[DFT (PBEsol)] LiMg in P-3m1, 4 + 4 superlattice: calculated band gap = 0.00 eV
[PBE+D3] trigonal Al3AsSb2 in P3m1: atomic volume = 27.6 Å^3/atom
[SevenNet-0 (machine-learned potential)] tetragonal CoAgCu2 in I4/mmm (remark: not the ground state; doubtful: it relaxed to a cell whose proportions differ from the given one's by over 8%): compression modulus = 127 GPa
[DFT (PBEsol)] MgZnPI in Pm, 3 + 3 superlattice: mean nearest-neighbour distance of Zn = 2.280 Å, mean nearest-neighbour distance of Mg = 2.430 Å
[DFT (PBE)] MoO3 in Pm-3m: atomic volume = 13.9 Å^3/atom; vs lab value: MoO3 (Pnma): volume 12.69 Å³/atom (diffraction)
[DFT (PBEsol)] trigonal Ta2CuAgS4 in P3m1, 1/1 SL: calculated band gap = 0.00 eV
[DFT-LDA] MoSeTe, sheet, two layers, parallel, Se over Te (remark: doubtful): E_vac − E_VBM = 4.40 eV
[r2SCAN meta-GGA] orthorhombic LaPd2GaSb in Pma2, 2/2 SL (remark: doubtful: it includes the strain energy of another functional's geometry): E_form = -0.94 eV/atom
[r2SCAN meta-GGA] orthorhombic InGaAs2 in Pmc2_1: atomic volume = 25.5 Å^3/atom
[DFT (PBE)] tetragonal MgCdTe2 in P-4m2: hole effective mass (harmonic mean over directions) = 0.293 m_0
[RPBE] SnSiGe in Pmma, 1 + 1 superlattice: DOS near EF (about ±0.4 eV) = 0.136 states/eV per atom
[DFT (PBEsol)] tetragonal NiPdAgSn in P4/nmm, 1/1 SL: density ρ = 10.69 g cm⁻³, average nearest-neighbor distance ⟨dNN⟩ = 2.671 Å, unit cell dimension a = 4.347 Å, c-axis length = 6.441 Å, Ni–neighbour distance averaged over the 8 closest atoms = 2.641 Å, Pd–neighbour distance averaged over the 8 closest atoms = 2.772 Å
[HSEsol] PbI2, two-dimensional structure, bilayer, parallel stacking, I over Pb: calculated min. direct gap = 3.157 eV
[PET-OMat-S (machine-learned potential)] monoclinic Fe2Sb2PS in Pm: E_form = -0.23 eV/atom
[DFT (PBEsol)] bcc Ta: DOS near EF (about ±0.4 eV) = 1.274 states/eV per atom, direction-averaged Drude plasma frequency = 9.089 eV, mean ρ0 × λ over crystal directions = 4.135 10⁻¹⁶ Ω m²; vs lab value: plasma energy 7.2 eV (295 K, Drude fit)
[PBE+D3(BJ)] ZrTiSe4 in P-3m1, 1 + 1 superlattice: atomic volume = 22.3 Å^3/atom; vs lab value: ZrTiSe4 (P2/m): volume 23.13 Å³/atom (diffraction)
[LDA (VWN)] orthorhombic HfCoNi in Imma, 1/1 SL: DOS near EF (about ±0.4 eV) = 1.103 states/eV per atom, spin polarisation near the Fermi level = -2.17 %, largest single-site spin moment (m_max) = 0.049 Bohr magnetons
[DFT (PBE)] hexagonal LiScSeS in P-6m2, 3/3 SL: hole effective mass (harmonic mean over directions) = 0.717 m_0
[r2SCAN+rVV10] ScSbTe3, two-dimensional structure (remark: doubtful): E_vac − E_VBM = 4.67 eV
[HSE03] MoS2, two-dimensional structure, two monolayers stacked with a 180° twist, sulfur above sulfur: E_vac − E_VBM = 6.01 eV
[SevenNet-0 (machine-learned potential)] hexagonal Ta2NbN3 in P-6: E_form = -0.95 eV/atom
[DFT-LDA] orthorhombic SnGe2 in Imma: DOS near EF (about ±0.4 eV) = 0.130 states/eV per atom
[revPBE] Pt2GeSi in Pmn21: calculated band gap = 0.00 eV
[PBE+D3(BJ)] GaS, two-dimensional structure, bilayer, 180° twist, S on top of Ga: E_vac − E_VBM = 6.00 eV